Computed values

compound	space group	system	theory	result	expt.
Ag<sub>2</sub>CdSiPo<sub>4</sub>	I-4	-	HSE06	calculated band gap 0.1 eV	-
ZnFeInO4	P3m1	-	r²SCAN+U+rVV10	net moment 0.0 μB per atom	-
Cs<sub>3</sub>V<sub>2</sub>O<sub>3</sub>(O<sub>2</sub>)F<sub>5</sub>	P-1	start: HSE06	G₀W₀@HSE06	least direct gap by G0W0 from HSE06 5.92 eV; excess of the least direct gap over the band gap by G0W0 from HSE06 0.00 eV	-
CsLiMoO4	F-43m	-	r²SCAN0	calculated band gap 7.3 eV	optical gap 4.2 eV (single crystal, optical absorption edge)
MnGe<sub>2</sub>	I4/mcm	-	r²SCAN	largest atomic moment 2.69 μB; magnetisation 0.00 T; size of the spin polarisation at Fermi level 0.0 %; lead of parallel spins over the best other order -18 meV per magnetic atom	-
Ge2SeS3	C2	-	HSE06	calculated band gap 3.3 eV	-
LuTh<sub>2</sub>Te<sub>7</sub>	P2<sub>1</sub>/m	-	r²SCAN+rVV10	volume 32 Å³ per atom	-
Ca<sub>5</sub>Hg<sub>3</sub>	I4/mcm	-	PBE	energy of formation -0.4 eV per atom	formation enthalpy -360 kJ/mol (298 K, Knudsen effusion mass spectrometry)
ZnMnO<sub>2</sub>	I-42d	-	r²SCAN+U with spin-orbit coupling	weak moment per magnetic atom 0.003 μB; canting angle 0.03 °	-
LaCd2	P6/mmm	-	r²SCAN	density 7.50 g/cm³; energy above competing phases -52 meV/atom; cohesive energy 2.44 eV/atom; states at Fermi level 0.75 per eV per atom	-
RbBaCoH6	F-43m	-	HSE06	calculated least direct gap 4.30 eV	-
Li7N2Br	Cmmm	-	r²SCAN+rVV10	volume 13 Å³ per atom	-
BaTbCuO<sub>2</sub>(BO<sub>3</sub>)	P4bm	-	r²SCAN	largest altermagnetic splitting 0.05 eV; mean altermagnetic splitting 0.015 eV; lead of the best altermagnetic order over the best other 0.0 meV per magnetic atom	-
Pt<sub>2</sub>Te<sub>3</sub>	R-3m	-	r²SCAN+rVV10	density 10.70 g/cm³; energy above competing phases -2 meV/atom; cohesive energy 4.37 eV/atom; states at Fermi level 0.26 per eV per atom	-
Rb<sub>2</sub>LiLuF<sub>6</sub>	Fm-3m	-	HSE06	calculated least direct gap 9.22 eV	-
Li5CoO4	Pmmn	-	r²SCAN	energy of formation -1.8 eV per atom	-
LuPdGa	P-62m	-	r²SCAN	ratio of the density of states at the Fermi level to its mean on the fuller side 1.39; mean density of states on the fuller side 0.49 per eV per atom	-
Zr<sub>2</sub>FeNiSb<sub>2</sub>	I-42d	-	r²SCAN+rVV10	volume 19 Å³ per atom	-
K<sub>2</sub>MnO<sub>4</sub> (potassium manganate)	C2/m	-	r²SCAN+U+rVV10	volume 16 Å³ per atom	K2MnO4 (Pnma): volume 16.65 Å³/atom (diffraction)
Ba<sub>2</sub>Pb<sub>2</sub>Pa<sub>2</sub>O<sub>11</sub>	Cmmm	-	the learned potential PET-MAD, at its own relaxed structure and not DFT's	volume in a learned potential, at its own relaxed structure 16.88 Å³ per atom; formation energy in a learned potential, at its own relaxed structures -2.740 eV per atom; energy above rivals in a learned potential, at its own relaxed structures 73 meV per atom	-
Na<sub>2</sub>SrTa<sub>2</sub>O<sub>7</sub>	I4/mmm	-	r²SCAN+rVV10	bulk modulus 140 GPa	-
Rb<sub>2</sub>MoF<sub>6</sub>	P-3m1	-	r²SCAN+U	energy of formation -3.0 eV per atom	-
RbBi<sub>2</sub>F<sub>7</sub>	C2/m	-	r²SCAN	calculated band gap 5.5 eV	-
Cs<sub>2</sub>PtF<sub>6</sub> (cesium hexafluoroplatinate(IV))	P-3m1	-	PBE	energy of formation -2.2 eV per atom	-